DFT results

Within CHGNet 0.3.0 (machine-learned potential), ilmenite-type AgSbO3 (remark: doubtful: the cell is unstable against strain in DFT) is found to have a stiffness matrix element C11 of 124.1 GPa, a stiffness matrix element C12 of 73.41 GPa, a stiffness matrix element C13 of 49.57 GPa, a stiffness matrix element C33 of 91.29 GPa and a stiffness matrix element C44 of -4.84 GPa.

LaYBr3Cl3 (P-6) (+0.75% biaxial strain in the (0001) plane) was studied in DFT (r2SCAN), where its electron effective mass m* equals 2.47 m0.

Within DFT-PBE, Ba4NiZn (F-43m) is found to have a total magnetic moment per atom of 0.04 Bohr magnetons per atom.

Within SevenNet-l3i5 (machine-learned potential), MgSnO3 (C2/m) is found to have an E_f of -2.01 eV atom⁻¹.

Within PET-MAD-S 1.6 (machine-learned potential), Ba3WS6 (Fm-3m) is found to have a cell volume per atom of 28.9 Å³ per atom.

MgSiO3 (Cm) was studied in HSE06@PBE, where its computed minimum direct band gap equals 3.611 eV. When MgSiO3 (enstatite, Pbca) is measured, the band gap is 8.8 eV (300 K, normal-incidence specular reflectance).

ordered LiTa0.5Nb0.5O3 (R3) was studied in DFT-PBE, where its cell volume per atom equals 10.8 Å³ per atom.

LiNbO3-type ZnSnO3 (R3c) (-1% uniaxial strain along [11-20]) was studied in DFT-PBEsol, where its computed bandgap equals 1.19 eV. When unstrained ZnSnO3 (R3c) is measured, the band gap is 3.4 eV.

HfSn3O8 (C2/m) (on the lattice of HfTi3O8) was studied in DFT-PBE, where its electron effective mass m* equals 0.33 m0.

Co (Fm-3m) was studied in DFT-PBEsol, where its cell volume per atom equals 10.4 Å³ per atom. In the lab, it shows a volume of 11.13 Å³/atom (291 K, diffraction).

Within rVV10, B11 ZrAg (P4/nmm) is found to have a cell volume per atom of 20.5 Å³ per atom. Measurements on it find a volume of 19.85 Å³/atom (diffraction).

NbCoSi2 (P4/mmm) was studied in PET-OMat-S (machine-learned potential), where its VRH shear modulus G equals 49.43 GPa, its aggregate Young's modulus Y (VRH) equals 135.5 GPa, its isotropic Poisson ratio (VRH) equals 0.371, its v_L (polycrystal) equals 6.110 km/s, its polycrystalline transverse sound velocity equals 2.767 km/s and its elastic Debye temperature θ_D equals 391.3 K.

Within DFT (r2SCAN), SrCoMn2O6 (C2/m) is found to have a maximum atom-resolved spin moment of 3.410 μ_B.

Within DFT-PBE, Ta2O5 (C2/m) (remark: doubtful) is found to have a hole eff. mass (directional harmonic avg.) of 1.298 m0.

Zr3Ni3Sb4 (I-43d) (at 7.5 GPa) was studied in SCAN, where its computed minimum direct band gap equals 0.749 eV.

Ga5AlN6 (P3m1) ((0001) biaxial strain, ε = -1.5%) was studied in PBEsol+D3(BJ), where its computed bandgap equals 2.26 eV.